DFT results

At the LDA level, WC-type MoN (112̄0) (slab thickness = 7.1 Å) (remark: doubtful: it includes the strain energy of another functional's geometry) shows a surface energy γ of 2.51 J m⁻².
At the PBE+D3(BJ) level, TiSnS₂Se₂ (No. 10) shows an average interlayer distance d of 5.687 Å.
At the PBEsol level, In substituting for Cd in CdZnTiSe4 (I-4) (under -3% of biaxial strain in the (001) plane, 1 in 5) shows a unit-cell edge length a of 5.401 Å, a c-axis lattice parameter of 11.80 Å, a doped-site bond distance d_avg, averaged over the 4 nearest neighbours of 2.604 Å and a ΔV_atom/V_atom of -0.068 %.
At the LDA level, Mn(Co) in fluorite-type CoSi₂ (1 of 8 replaced) (remark: doubtful: it includes the strain energy of another functional's geometry) shows a substitution energy of 1.54 eV.
At the PBE level, a (001) film of AuSn4 (about 10 Å thick) shows a DOS near E_F (about ±0.2 eV) of 0.458 states/eV per atom.
According to MACE-MPA-0 (machine-learned potential), V(Ba)⁰ in Li₂BaSi (No. 59) (supercell size: 32 atoms, reference: pure elements) has an energy of formation of 1.87 eV.
According to SevenNet-0 (machine-learned potential), Mn₂AlSb (No. 4) has a B_0 of 78 GPa.
Experiment gives MgCl2 (R-3m) a band gap of 9.2 eV. At the LDA (VWN) level, CdCl2-type MgCl₂ shows a theoretical energy band gap of 5.17 eV.
At the PBEsol level, the (110) surface of Si2N2O (Cmc21) (9.4 Å film) shows a mean nearest-neighbour (NN) spacing of 1.654 Å, a film thickness measured between the outermost atomic centers of 7.815 Å and a shortest interatomic distance d_min of 1.606 Å.
At the r2SCAN level, Co(Fe) in FeNi₃B₄ (No. 6) (1 of 4 replaced) shows a DOS near E_F (about ±0.4 eV) of 0.324 states/eV per atom, a spin polarization near E_F of -6.60 %, a M_tot per cell of 4.301 Bohr magnetons and a largest local magnetic moment (spin contribution) of 1.635 Bohr magnetons.
At the TPSS level, a neutral In-on-Ga antisite in a sheet of InGaSe2 (32-atom cell) shows an ionization energy of 5.96 eV.
In experiments on InS (Pnnm), the volume is 23.29 Å³/atom (diffraction). According to PBEsol+D3, InS (No. 12) has a volume of 22.1 Å3/atom.